DFT results

MgPb (No. 166) / DFT-PBE / atomic volume: 27 Å3/atom
Ag (No. 225) / DFT-PBEsol / atomic volume: 17 Å3/atom [lab value: volume 17.05 Å³/atom (293 K, diffraction)]
HfPtS4 (No. 10), (100) biaxial strain, ε = +2% / PET-OMAD-S+D3(BJ) (machine-learned potential) / atomic volume: 19 Å3/atom
PtSn3S7Se (P3m1) / rev-vdW-DF2 / atomic volume: 22 Å3/atom
Al3B2As3N2 (R3m), at 4 GPa / DFT-PBE / atomic volume: 14 Å3/atom
GeO8Si3 (No. 44) / rigid-ion Morse (force field) / atomic volume: 9 Å3/atom
BaCaMg4As4 (P2/m) / LAK / atomic volume: 26 Å3/atom
corundum-type In2O3 / DFT-PBEsol / atomic volume: 13 Å3/atom [lab value: volume 12.61 Å³/atom (diffraction)]
CdHgSSe (No. 25), (001) biaxial strain, ε = +2.4% / vdW-DF-cx / atomic volume: 27 Å3/atom
delta-AuSn / DFT-PBE / atomic volume: 24 Å3/atom [lab value: volume 22.35 Å³/atom (diffraction)]
CaNb2O6Sr (No. 44) / SevenNet-l3i5 (machine-learned potential) / atomic volume: 13 Å3/atom
bcc Si (No. 229) / rev-vdW-DF2 / atomic volume: 15 Å3/atom [lab value: Si (Fd-3m): volume 20.02 Å³/atom (300 K, diffraction)]
NiAs-type STi, +1% uniaxial strain parallel to [0001] / PET-OMAD-S (machine-learned potential) / atomic volume: 14 Å3/atom [lab value: unstrained STi (P63/mmc): volume 15.18 Å³/atom (diffraction)]
Bi2Ge2Te5 (No. 8), +1.5% uniaxial strain parallel to [100] / DFT (r2SCAN) / atomic volume: 34 Å3/atom
Co3FeMnNi3 (No. 99), +2% uniaxial strain parallel to [110] / MEAM (force field) / atomic volume: 11 Å3/atom
SbScTe3 (No. 160) / PBE+D3(BJ) / atomic volume: 30 Å3/atom